Relaxed structures from a DFT study of Cr on Si's site in SiO2 (P3221)

They can include metastable forms and reference structures, such as a clean host or a free molecule. Learned potentials proposed many of the starting structures, and made any amorphous part.

A periodic cell (1 Cr, 48 O and 23 Si atoms, charge -4, atomic moments summing to 3.2 μB), relaxed in r2SCAN with forces of up to 0.19 eV/Å left:
72
Lattice="-4.9196 -8.521 0 -9.8392 0 0 0 0 -10.8317" pbc="T T T"
Si -8.646 -6.211 -10.762
Si -3.654 -6.196 -10.765
O -4.418 -2.11 -10.706
Si -1.353 -1.929 -10.674
Si -6.092 -1.96 -10.643
O -7.156 -6.02 -10.159
O -12.058 -5.89 -10.13
O -9.712 -1.709 -10.1
O -7.394 -2.796 -10.04
O -4.706 -6.81 -9.699
O -9.64 -6.689 -9.619
O -2.37 -2.217 -9.492
Si -8.633 -2.415 -9.073
Si -4.057 -2.026 -9.055
Si -6.126 -6.526 -9.012
O -5.69 -1.334 -9.012
Si -11.173 -6.68 -8.891
O -9.284 -3.857 -8.614
O -6.666 -7.898 -8.367
O -4.292 -3.539 -8.398
O -6.037 -5.417 -7.852
O -11.089 -5.435 -7.753
O -8.402 -1.589 -7.769
Cr -7.019 -0.125 -7.763
O -3.614 -1.11 -7.715
Si -10.081 -4.295 -7.29
Si -5.089 -4.253 -7.211
Si -2.632 -0.007 -7.168
O -13.256 -7.426 -6.789
O -10.889 -3.09 -6.565
O -8.4 -7.335 -6.487
O -6.069 -3.263 -6.418
O -4.074 -4.922 -6.146
O -9.06 -4.833 -6.126
O -1.65 -0.591 -6.01
O -6.332 -0.6 -5.872
Si -13.389 -6.391 -5.638
Si -8.523 -6.163 -5.405
Si -10.897 -1.968 -5.418
Si -6.033 -2.027 -5.353
O -12.032 -6.049 -4.772
O -9.456 -1.722 -4.758
O -7.078 -5.897 -4.749
O -4.519 -2.088 -4.732
O -4.631 -6.815 -4.448
O -9.517 -6.598 -4.205
O -2.004 -2.469 -4.19
O -7.033 -2.528 -4.134
Si -5.964 -6.38 -3.675
Si -11.012 -6.435 -3.607
Si -8.477 -2.168 -3.553
Si -3.473 -2.24 -3.554
O -11.4 -7.789 -2.829
O -6.512 -7.655 -2.844
O -9.133 -3.451 -2.82
O -3.475 -0.89 -2.666
O -5.774 -5.176 -2.644
O -3.833 -3.488 -2.625
O -10.996 -5.24 -2.506
O -8.43 -0.97 -2.473
Si -7.522 -8.375 -1.807
Si -12.393 -8.432 -1.719
Si -10.101 -4.143 -1.725
Si -5.049 -4.056 -1.71
O -6.14 -2.986 -1.267
O -13.358 -7.261 -1.158
O -8.525 -7.311 -1.131
O -11.084 -3.1 -0.995
O -1.734 -0.571 -0.667
O -9.151 -4.863 -0.648
O -4.334 -4.862 -0.508
O -6.626 -0.564 -0.542

A periodic cell (1 Cr, 48 O and 23 Si atoms, charge -3, atomic moments summing to 2.6 μB), relaxed in r2SCAN with forces of up to 0.19 eV/Å left:
72
Lattice="-4.9196 -8.521 0 -9.8392 0 0 0 0 -10.8317" pbc="T T T"
Si -8.705 -6.204 -10.774
Si -3.695 -6.224 -10.743
O -4.423 -2.037 -10.666
Si -1.436 -1.955 -10.743
Si -6.094 -1.952 -10.648
O -9.739 -1.818 -10.305
O -7.225 -6.019 -10.153
O -7.372 -2.833 -10.058
O -12.139 -6.024 -9.983
O -4.782 -6.868 -9.741
O -9.683 -6.753 -9.631
O -2.366 -2.248 -9.486
Si -8.663 -2.368 -9.224
Si -6.184 -6.545 -9.031
Si -4.049 -2.03 -9.027
O -5.73 -1.336 -8.956
Si -11.144 -6.704 -8.82
O -9.236 -3.714 -8.496
O -6.696 -7.915 -8.368
O -4.305 -3.547 -8.4
O -8.464 -1.212 -8.167
O -6.058 -5.429 -7.879
O -10.989 -5.463 -7.723
O -3.617 -1.12 -7.694
Cr -6.968 -0.202 -7.674
Si -10.05 -4.268 -7.231
Si -5.097 -4.29 -7.23
Si -2.639 -0.008 -7.151
O -13.134 -7.513 -6.703
O -8.401 -7.319 -6.49
O -10.916 -3.101 -6.517
O -6.063 -3.287 -6.414
O -4.071 -5.001 -6.204
O -9.022 -4.806 -6.082
O -6.121 -0.61 -5.998
O -1.655 -0.59 -5.993
Si -13.361 -6.421 -5.606
Si -8.495 -6.159 -5.388
Si -10.907 -1.961 -5.381
Si -5.947 -2.041 -5.371
O -12.014 -6.039 -4.754
O -9.431 -1.73 -4.789
O -7.046 -5.895 -4.74
O -4.461 -2.143 -4.738
O -4.616 -6.839 -4.433
O -9.495 -6.615 -4.205
O -7.007 -2.405 -4.168
O -1.966 -2.439 -4.117
Si -5.95 -6.398 -3.656
Si -10.984 -6.444 -3.599
Si -8.467 -2.142 -3.554
Si -3.454 -2.25 -3.514
O -11.383 -7.805 -2.833
O -6.533 -7.672 -2.848
O -9.098 -3.431 -2.796
O -3.534 -0.886 -2.658
O -5.749 -5.207 -2.604
O -3.812 -3.512 -2.608
O -10.963 -5.249 -2.512
O -8.442 -0.944 -2.477
Si -7.578 -8.355 -1.818
Si -12.394 -8.419 -1.722
Si -10.123 -4.115 -1.736
Si -5.026 -4.072 -1.688
O -6.094 -2.968 -1.269
O -8.574 -7.255 -1.18
O -13.338 -7.224 -1.174
O -11.201 -3.103 -1.091
O -1.829 -0.557 -0.651
O -9.246 -4.822 -0.575
O -4.308 -4.844 -0.455
O -6.667 -0.553 -0.509

A periodic cell (1 Cr, 108 O and 53 Si atoms, charge -3, atomic moments summing to 2.6 μB), relaxed in r2SCAN with forces of up to 0.11 eV/Å left:
162
Lattice="7.3794 -4.2605 -10.8317 0 8.521 -10.8317 7.3794 4.2605 10.8317" pbc="T T T"
O 8.958 5.282 -17.643
O 5.736 3.646 -16.928
Si 6.293 2.288 -16.256
O 7.753 2.512 -15.629
O 7.705 5.893 -15.303
Si 6.313 6.229 -14.575
Si 11.082 6.302 -14.47
Si 8.761 2.103 -14.435
O 8.277 0.695 -13.783
O 5.779 4.905 -13.829
O 10.521 5.027 -13.664
O 6.422 7.429 -13.502
O 8.692 3.204 -13.249
Si 4.733 4.448 -12.663
Si 7.325 0.07 -12.634
Si 9.593 4.34 -12.539
O 3.802 5.619 -12.142
O 6.358 1.196 -12.003
O 8.607 5.363 -11.79
O 8.237 -0.571 -11.462
O 10.586 3.649 -11.456
O 5.605 3.68 -11.519
O 8.092 7.903 -11.465
O 12.918 7.874 -11.511
O 3.216 7.985 -11.302
Si 6.18 2.342 -10.868
Si 13.435 6.458 -10.93
Si 11.108 2.273 -10.809
Si 8.475 6.544 -10.662
O 5.481 6.479 -10.649
Si 3.806 6.576 -10.643
O 7.618 2.591 -10.168
O 2.544 5.635 -10.077
O 10.002 6.801 -10.132
O 7.604 -2.496 -9.765
O 12.453 5.958 -9.751
O 5.166 1.792 -9.73
O 10.061 1.753 -9.695
O 7.537 6.234 -9.422
Si 1.239 6.096 -9.27
Si 6.182 -2.277 -9.069
Si 3.732 2.033 -9.038
Si 8.61 2.003 -9.038
Si 11.035 6.24 -9.042
Si 5.833 6.495 -9.013
O 4.133 7.158 -8.959
O 8.063 0.608 -8.455
O 12.997 9.123 -8.457
O 10.518 4.85 -8.406
O 5.571 4.98 -8.366
O 8.237 9.12 -8.27
O 1.372 7.28 -8.234
O 6.24 -1.177 -7.889
O 3.808 3.092 -7.83
O 8.715 3.056 -7.814
O 11.217 7.307 -7.841
O 6.253 7.464 -7.733
Cr 2.854 8.314 -7.72
Si 7.224 -0.07 -7.244
Si 9.63 4.235 -7.208
Si 4.721 4.29 -7.208
Si 12.14 8.484 -7.246
Si 7.245 8.521 -7.129
O 11.213 1.138 -6.555
O 13.708 5.392 -6.554
O 11.176 9.604 -6.593
O 6.312 1.063 -6.536
O 8.719 5.363 -6.518
O 6.413 9.746 -6.489
O 3.749 5.303 -6.423
O 8.21 -0.732 -6.175
O 3.246 -0.658 -6.119
O 0.843 3.648 -6.103
O 5.727 3.597 -6.123
O 10.625 3.641 -6.078
O 3.73 7.995 -6.047
O 8.162 7.879 -5.946
Si 8.771 -2.194 -5.658
Si 3.755 -2.036 -5.447
Si 6.244 2.244 -5.438
Si 1.337 2.268 -5.436
Si 11.156 2.273 -5.414
Si 8.731 6.493 -5.367
Si 3.909 6.571 -5.404
O 5.227 -1.808 -4.853
O 10.142 -1.804 -4.858
O 7.706 2.505 -4.796
O 12.603 2.548 -4.754
O 5.403 6.446 -4.776
O 10.236 6.732 -4.839
O 2.78 2.447 -4.748
O 10.112 10.288 -4.285
O 5.257 1.782 -4.241
O 10.162 1.81 -4.226
O 12.682 6.088 -4.225
O 2.873 6.241 -4.172
O 5.208 10.294 -4.177
O 7.863 5.958 -4.106
Si 3.803 1.991 -3.578
Si 8.701 2.075 -3.597
Si 13.633 2.06 -3.607
Si 11.215 6.358 -3.606
Si 6.355 6.128 -3.545
Si 8.704 10.563 -3.544
O 3.34 0.613 -2.89
O 13.105 0.703 -2.924
O 8.199 0.757 -2.852
O 10.706 4.999 -2.889
O 8.142 9.186 -2.914
O 5.889 4.782 -2.79
O 11.121 -0.983 -2.586
O 3.849 3.161 -2.461
O 13.764 3.201 -2.475
O 8.769 3.273 -2.517
O 6.301 7.343 -2.485
O 11.196 7.543 -2.529
O 8.828 11.675 -2.396
Si 12.075 0.069 -1.851
Si 7.205 0.01 -1.814
Si 9.687 4.38 -1.802
Si 7.143 8.54 -1.82
Si 2.384 0.016 -1.711
Si 4.804 4.232 -1.725
O 6.065 9.62 -1.294
O 6.188 1.095 -1.167
O 1.416 1.218 -1.21
O 11.164 1.239 -1.214
O 3.884 5.428 -1.151
O 8.724 5.5 -1.16
O 10.543 3.703 -0.607
O 8.01 7.944 -0.593
O 5.604 3.557 -0.505
Si 1.342 2.275 0.017
Si 11.086 2.308 -0.007
Si 8.611 6.591 0.032
Si 6.121 2.138 0.079
O 7.537 10.853 0.44
O 12.546 2.533 0.624
O 2.754 2.44 0.749
O 7.619 2.367 0.656
O 5.154 6.773 0.737
O 10.068 6.804 0.672
O 10.109 1.758 1.152
O 7.623 6.026 1.184
O 5.177 1.633 1.261
Si 8.653 1.957 1.823
Si 6.177 6.239 1.872
Si 3.678 1.764 1.985
O 8.028 9.014 2.306
O 10.611 4.88 2.404
O 5.693 4.839 2.49
O 8.722 3.144 2.922
O 3.837 3.073 3.008
O 6.243 7.313 3.081
Si 4.742 4.211 3.646
Si 9.688 4.253 3.571
Si 7.225 8.501 3.59
O 8.776 5.398 4.243
O 5.678 3.674 4.858
Si 6.224 2.302 5.511
O 7.659 2.602 6.187
O 7.681 6.046 6.538

A periodic cell (1 Cr, 48 O and 23 Si atoms, charge -4, net moment 4 μB), relaxed in HSE06 with forces of up to 0.12 eV/Å left:
72
Lattice="-4.9196 -8.521 0 -9.8392 0 0 0 0 -10.8317" pbc="T T T"
Si -8.639 -6.215 -10.764
Si -3.66 -6.206 -10.763
O -4.424 -2.131 -10.703
Si -1.353 -1.942 -10.676
Si -6.091 -1.963 -10.642
O -7.159 -6.021 -10.144
O -12.076 -5.89 -10.119
O -9.718 -1.714 -10.102
O -7.397 -2.785 -10.038
O -4.706 -6.816 -9.691
O -9.648 -6.674 -9.633
O -2.373 -2.212 -9.499
Si -8.637 -2.412 -9.077
Si -4.062 -2.019 -9.062
Si -6.122 -6.517 -9.005
O -5.688 -1.345 -9.025
Si -11.174 -6.666 -8.899
O -9.275 -3.856 -8.617
O -6.656 -7.882 -8.354
O -4.282 -3.521 -8.384
O -6.022 -5.401 -7.858
O -11.079 -5.43 -7.764
O -8.41 -1.578 -7.787
Cr -7.021 -0.127 -7.758
O -3.614 -1.086 -7.74
Si -10.068 -4.298 -7.298
Si -5.081 -4.242 -7.209
Si -2.626 -0.006 -7.173
O -13.248 -7.42 -6.775
O -10.872 -3.1 -6.564
O -8.399 -7.351 -6.475
O -6.067 -3.262 -6.415
O -4.072 -4.92 -6.15
O -9.048 -4.851 -6.146
O -1.649 -0.607 -6.025
O -6.321 -0.609 -5.861
Si -13.401 -6.387 -5.634
Si -8.532 -6.173 -5.406
Si -10.902 -1.978 -5.422
Si -6.037 -2.033 -5.346
O -12.055 -6.043 -4.753
O -9.47 -1.716 -4.755
O -7.101 -5.9 -4.733
O -4.532 -2.104 -4.711
O -4.653 -6.803 -4.452
O -9.539 -6.595 -4.218
O -2.016 -2.474 -4.203
O -7.053 -2.533 -4.143
Si -5.975 -6.369 -3.671
Si -11.023 -6.426 -3.605
Si -8.486 -2.158 -3.556
Si -3.474 -2.24 -3.549
O -11.397 -7.775 -2.818
O -6.507 -7.641 -2.831
O -9.139 -3.434 -2.816
O -5.776 -5.159 -2.653
O -3.462 -0.884 -2.675
O -3.827 -3.477 -2.607
O -10.987 -5.23 -2.512
O -8.419 -0.958 -2.485
Si -7.51 -8.38 -1.806
Si -12.384 -8.433 -1.717
Si -10.09 -4.145 -1.726
Si -5.049 -4.054 -1.707
O -6.144 -3.001 -1.254
O -13.352 -7.276 -1.143
O -8.509 -7.326 -1.117
O -11.076 -3.122 -0.983
O -9.128 -4.874 -0.669
O -1.721 -0.592 -0.684
O -4.341 -4.884 -0.519
O -6.618 -0.568 -0.547

A periodic cell (1 Cr, 48 O and 23 Si atoms, charge -3, net moment 3 μB), relaxed in HSE06 with forces of up to 0.11 eV/Å left:
72
Lattice="-4.9196 -8.521 0 -9.8392 0 0 0 0 -10.8317" pbc="T T T"
Si -8.703 -6.213 -10.776
Si -3.699 -6.233 -10.744
O -4.435 -2.047 -10.658
Si -1.442 -1.971 -10.745
Si -6.097 -1.952 -10.646
O -9.75 -1.826 -10.305
O -7.236 -6.019 -10.136
O -7.378 -2.818 -10.054
O -12.152 -6.027 -9.976
O -4.788 -6.864 -9.74
O -9.693 -6.753 -9.644
O -2.376 -2.246 -9.494
Si -8.666 -2.35 -9.224
Si -6.182 -6.534 -9.025
Si -4.058 -2.017 -9.029
O -5.734 -1.338 -8.961
Si -11.144 -6.693 -8.828
O -9.222 -3.694 -8.481
O -6.679 -7.9 -8.354
O -4.299 -3.526 -8.385
O -8.46 -1.18 -8.194
O -6.046 -5.415 -7.885
O -10.973 -5.457 -7.737
O -3.614 -1.094 -7.716
Cr -6.963 -0.202 -7.671
Si -10.035 -4.269 -7.232
Si -5.088 -4.282 -7.227
Si -2.628 -0.006 -7.153
O -13.109 -7.51 -6.696
O -8.394 -7.331 -6.476
O -10.903 -3.115 -6.509
O -6.062 -3.293 -6.409
O -4.065 -5.005 -6.211
O -9.01 -4.821 -6.094
O -6.124 -0.628 -5.997
O -1.651 -0.607 -6.006
Si -13.366 -6.423 -5.607
Si -8.5 -6.168 -5.385
Si -5.956 -2.05 -5.365
Si -10.912 -1.972 -5.382
O -9.443 -1.729 -4.782
O -12.031 -6.039 -4.742
O -7.064 -5.898 -4.722
O -4.476 -2.15 -4.725
O -4.633 -6.832 -4.447
O -9.515 -6.618 -4.218
O -7.025 -2.414 -4.175
O -1.982 -2.444 -4.13
Si -5.954 -6.391 -3.653
Si -10.993 -6.438 -3.599
Si -8.475 -2.138 -3.554
Si -3.46 -2.245 -3.513
O -11.381 -7.793 -2.824
O -6.522 -7.663 -2.836
O -9.102 -3.419 -2.789
O -3.525 -0.874 -2.672
O -5.746 -5.196 -2.615
O -3.813 -3.497 -2.598
O -10.955 -5.241 -2.52
O -8.431 -0.935 -2.488
Si -7.565 -8.359 -1.819
Si -12.387 -8.42 -1.721
Si -10.115 -4.12 -1.734
Si -5.025 -4.072 -1.687
O -6.097 -2.985 -1.251
O -8.558 -7.27 -1.169
O -13.334 -7.238 -1.163
O -11.197 -3.125 -1.08
O -1.821 -0.579 -0.668
O -9.233 -4.835 -0.589
O -4.306 -4.86 -0.469
O -6.661 -0.557 -0.515

A periodic cell (1 Cr, 48 O and 23 Si atoms, charge -3, net moment 3 μB), relaxed in DD-RSH-CAM with forces of up to 0.13 eV/Å left:
72
Lattice="-4.9196 -8.521 0 -9.8392 0 0 0 0 -10.8317" pbc="T T T"
Si -3.714 -6.263 -10.804
Si -8.644 -6.22 -10.815
Si -1.451 -1.984 -10.708
O -4.478 -2.151 -10.633
Si -6.111 -1.98 -10.649
O -9.801 -1.806 -10.21
O -7.242 -6.066 -10.076
O -12.19 -5.938 -10.075
O -7.42 -2.75 -10.055
O -4.79 -6.876 -9.798
O -9.736 -6.723 -9.802
O -2.426 -2.146 -9.491
Si -8.641 -2.226 -9.186
Si -11.154 -6.594 -8.976
Si -6.132 -6.535 -9.03
Si -4.085 -1.964 -9.036
O -5.72 -1.309 -9.002
O -6.613 -7.836 -8.264
O -9.132 -3.506 -8.342
O -4.273 -3.401 -8.275
O -8.362 -1.004 -8.274
O -5.909 -5.391 -7.965
O -10.879 -5.347 -7.941
O -3.663 -0.936 -7.816
Cr -6.867 -0.137 -7.672
Si -9.982 -4.253 -7.252
Si -7.531 -8.52 -7.162
Si -5.006 -4.303 -7.22
O -12.9 -7.461 -6.612
O -8.356 -7.396 -6.387
O -10.876 -3.22 -6.426
O -3.948 -5.026 -6.278
O -6.019 -3.514 -6.284
O -8.994 -4.916 -6.172
O -1.683 -0.731 -6.089
O -6.388 -0.946 -6.041
Si -13.328 -6.4 -5.582
Si -8.534 -6.201 -5.369
Si -10.974 -2.039 -5.377
Si -6.089 -2.26 -5.299
O -9.567 -1.742 -4.702
O -4.712 -6.8 -4.578
O -12.126 -5.991 -4.581
O -7.161 -5.94 -4.628
O -4.663 -2.13 -4.581
O -9.62 -6.584 -4.272
O -7.192 -2.619 -4.177
O -2.127 -2.471 -4.207
Si -5.945 -6.354 -3.681
Si -11.022 -6.412 -3.538
Si -8.562 -2.162 -3.531
Si -3.526 -2.183 -3.501
O -11.365 -7.775 -2.795
O -6.398 -7.591 -2.769
O -5.648 -5.104 -2.761
O -3.432 -0.765 -2.776
O -9.233 -3.353 -2.718
O -3.818 -3.347 -2.482
O -8.361 -0.94 -2.542
O -10.921 -5.267 -2.438
Si -7.469 -8.344 -1.851
Si -12.351 -8.454 -1.733
Si -10.116 -4.142 -1.654
Si -5.029 -4.054 -1.706
O -8.43 -7.27 -1.175
O -6.132 -3.051 -1.21
O -13.304 -7.316 -1.147
O -11.179 -3.222 -0.914
O -1.799 -0.676 -0.752
O -4.36 -4.949 -0.567
O -9.117 -4.845 -0.63
O -6.614 -0.616 -0.577

A periodic cell (1 Cr, 48 O and 23 Si atoms, charge -4, net moment 4 μB), relaxed in DD-RSH-CAM with forces of up to 0.21 eV/Å left:
72
Lattice="-4.9196 -8.521 0 -9.8392 0 0 0 0 -10.8317" pbc="T T T"
Si -8.625 -6.222 -10.784
Si -3.685 -6.23 -10.766
O -4.45 -2.206 -10.691
Si -1.354 -1.976 -10.685
Si -6.097 -2.001 -10.646
O -7.198 -6.02 -10.094
O -12.136 -5.882 -10.102
O -7.427 -2.757 -10.055
O -9.749 -1.754 -10.084
O -4.753 -6.791 -9.717
O -9.701 -6.606 -9.715
O -2.4 -2.18 -9.54
Si -8.645 -2.408 -9.089
Si -4.066 -2.005 -9.086
O -5.685 -1.375 -9.074
Si -6.128 -6.477 -8.994
Si -11.179 -6.62 -8.939
O -9.245 -3.834 -8.592
O -6.639 -7.801 -8.288
O -4.247 -3.451 -8.325
O -5.969 -5.339 -7.903
O -3.622 -0.984 -7.857
O -11.042 -5.406 -7.818
O -8.415 -1.554 -7.836
Cr -7.009 -0.127 -7.72
Si -10.027 -4.322 -7.307
Si -5.046 -4.22 -7.206
Si -2.618 -0.006 -7.189
O -13.204 -7.415 -6.702
O -10.8 -3.167 -6.514
O -8.354 -7.415 -6.391
O -6.018 -3.283 -6.377
O -9.019 -4.936 -6.208
O -4.057 -4.935 -6.181
O -1.674 -0.716 -6.108
O -6.285 -0.665 -5.859
Si -13.432 -6.375 -5.606
Si -8.557 -6.213 -5.394
Si -10.928 -2.024 -5.428
Si -6.05 -2.069 -5.318
O -12.15 -6.04 -4.662
O -9.551 -1.71 -4.703
O -7.188 -5.915 -4.647
O -4.606 -2.133 -4.6
O -4.744 -6.772 -4.51
O -9.63 -6.583 -4.278
O -2.085 -2.496 -4.258
O -7.135 -2.538 -4.195
Si -6 -6.328 -3.663
Si -11.055 -6.395 -3.589
Si -8.517 -2.125 -3.56
Si -3.479 -2.219 -3.526
O -11.389 -7.704 -2.753
O -6.472 -7.557 -2.753
O -9.159 -3.35 -2.767
O -5.714 -5.088 -2.734
O -3.376 -0.836 -2.731
O -10.941 -5.188 -2.544
O -3.806 -3.392 -2.522
O -8.359 -0.916 -2.538
Si -7.456 -8.381 -1.803
Si -12.352 -8.44 -1.707
Si -10.06 -4.144 -1.723
Si -5.028 -4.048 -1.71
O -6.142 -3.059 -1.22
O -8.442 -7.384 -1.053
O -13.322 -7.342 -1.071
O -11.041 -3.191 -0.919
O -9.069 -4.923 -0.757
O -1.685 -0.673 -0.748
O -4.346 -4.952 -0.588
O -6.585 -0.633 -0.598

A periodic cell (1 Cr, 48 O and 23 Si atoms, charge -2, atomic moments summing to 3.4 μB), relaxed in r2SCAN with forces of up to 0.15 eV/Å left:
72
Lattice="-4.9196 -8.521 0 -9.8392 0 0 0 0 -10.8317" pbc="T T T"
Si -13.4 -6.246 -10.793
Si -8.458 -6.222 -10.831
Si -6.131 -1.94 -10.722
O -9.487 -2.106 -10.477
O -11.902 -6.042 -10.243
O -6.993 -5.945 -10.196
O -4.637 -1.694 -10.155
O -2.181 -2.547 -9.758
O -9.419 -6.713 -9.655
O -4.545 -6.637 -9.575
O -7.12 -2.484 -9.578
Si -10.94 -6.715 -9.072
Si -8.672 -2.343 -9.074
Si -6.021 -6.408 -8.969
Si -3.599 -2.228 -9.042
O -11.373 -8.173 -8.698
O -9.11 -3.815 -8.486
O -6.544 -7.803 -8.373
O -4.133 -3.579 -8.351
O -9.037 -1.203 -8.074
O -3.421 -1.107 -7.912
O -10.935 -5.612 -7.85
O -6.032 -5.257 -7.834
Si -10.017 -4.413 -7.29
Si -5.097 -4.115 -7.158
Cr -7.721 -0.009 -7.218
Si -2.484 -0.003 -7.22
O -10.949 -3.269 -6.612
O -6.012 -2.916 -6.59
O -8.334 -7.418 -6.523
O -13.955 -7.335 -6.359
O -9.047 -4.944 -6.099
O -1.621 -0.725 -6.071
O -4.184 -4.717 -5.968
O -6.445 -0.353 -5.742
Si -10.933 -2.119 -5.477
Si -8.512 -6.29 -5.4
Si -3.748 -6.186 -5.371
Si -6.014 -1.811 -5.369
O -12.034 -6.046 -4.87
O -9.456 -1.894 -4.874
O -4.49 -1.817 -4.79
O -7.094 -5.967 -4.686
O -9.549 -6.817 -4.282
O -2.062 -2.58 -4.246
O -6.974 -2.482 -4.195
O -4.562 -6.407 -3.965
Si -11.045 -6.575 -3.72
Si -8.473 -2.273 -3.65
Si -3.528 -2.3 -3.612
Si -6.083 -6.384 -3.495
O -9.021 -3.637 -2.977
O -11.569 -7.882 -2.94
O -6.513 -7.837 -2.933
O -4.133 -3.609 -2.888
O -10.915 -5.432 -2.572
O -8.53 -1.108 -2.519
O -3.443 -1.129 -2.489
O -6.148 -5.284 -2.31
Si -10.009 -4.304 -1.885
Si -12.518 -8.517 -1.806
Si -7.45 -8.517 -1.806
Si -5.085 -4.207 -1.724
O -11.072 -3.226 -1.302
O -13.451 -7.399 -1.103
O -8.371 -7.386 -1.13
O -5.989 -3.071 -1.048
O -9.068 -4.911 -0.717
O -1.599 -0.674 -0.673
O -6.665 -0.632 -0.661
O -4.111 -4.876 -0.621
Si -11.008 -2.128 -0.115

A periodic cell (48 O and 24 Si atoms), relaxed in DD-RSH-CAM with forces of up to 0.27 eV/Å left:
72
Lattice="-4.9196 -8.521 0 -9.8392 0 0 0 0 -10.8317" pbc="T T T"
O -12.106 -6.005 -10.125
O -7.169 -6.022 -10.124
O -9.655 -1.757 -10.127
O -4.719 -1.77 -10.133
O -9.64 -6.721 -9.762
O -7.193 -2.46 -9.753
O -2.27 -2.496 -9.759
O -4.714 -6.766 -9.745
Si -11.037 -6.475 -9.043
Si -6.113 -6.502 -9.034
Si -8.586 -2.213 -9.037
Si -3.662 -2.24 -9.039
O -11.509 -7.832 -8.357
O -6.612 -7.849 -8.354
O -4.152 -3.587 -8.353
O -9.057 -3.561 -8.336
O -10.89 -5.352 -7.923
O -5.963 -5.382 -7.911
O -8.439 -1.075 -7.932
O -3.51 -1.116 -7.921
Si -12.421 -8.513 -7.243
Si -9.968 -4.256 -7.229
Si -5.053 -4.269 -7.232
Si -2.601 -0.008 -7.236
O -13.324 -7.413 -6.534
O -8.448 -7.44 -6.541
O -10.89 -3.17 -6.522
O -5.983 -3.18 -6.54
O -9.04 -4.947 -6.135
O -4.12 -4.933 -6.124
O -6.581 -0.692 -6.146
O -1.67 -0.68 -6.132
Si -8.562 -6.294 -5.438
Si -3.629 -6.276 -5.428
Si -6.109 -2.036 -5.436
Si -1.187 -2.021 -5.425
O -7.147 -6.053 -4.756
O -12.066 -6.014 -4.724
O -9.621 -1.759 -4.73
O -4.701 -1.787 -4.741
O -9.609 -6.733 -4.321
O -4.684 -6.732 -4.325
O -7.168 -2.473 -4.33
O -2.239 -2.467 -4.316
Si -11.015 -6.483 -3.622
Si -6.093 -6.472 -3.639
Si -8.57 -2.217 -3.626
Si -3.646 -2.203 -3.623
O -11.512 -7.83 -2.94
O -6.563 -7.801 -2.906
O -9.058 -3.563 -2.933
O -4.114 -3.529 -2.882
O -5.971 -5.305 -2.564
O -3.519 -1.032 -2.552
O -10.875 -5.36 -2.5
O -8.428 -1.085 -2.515
Si -12.421 -8.513 -1.827
Si -7.506 -8.492 -1.825
Si -9.961 -4.251 -1.817
Si -5.057 -4.24 -1.816
O -13.332 -7.422 -1.116
O -8.422 -7.4 -1.121
O -10.888 -3.166 -1.117
O -5.99 -3.167 -1.111
O -4.163 -4.956 -0.711
O -9.027 -4.915 -0.712
O -6.576 -0.676 -0.726
O -1.689 -0.688 -0.723
Si -8.565 -6.266 -0.013
Si -3.66 -6.289 -0.009
Si -6.123 -2.023 -0.016
Si -1.207 -2.028 -0.017
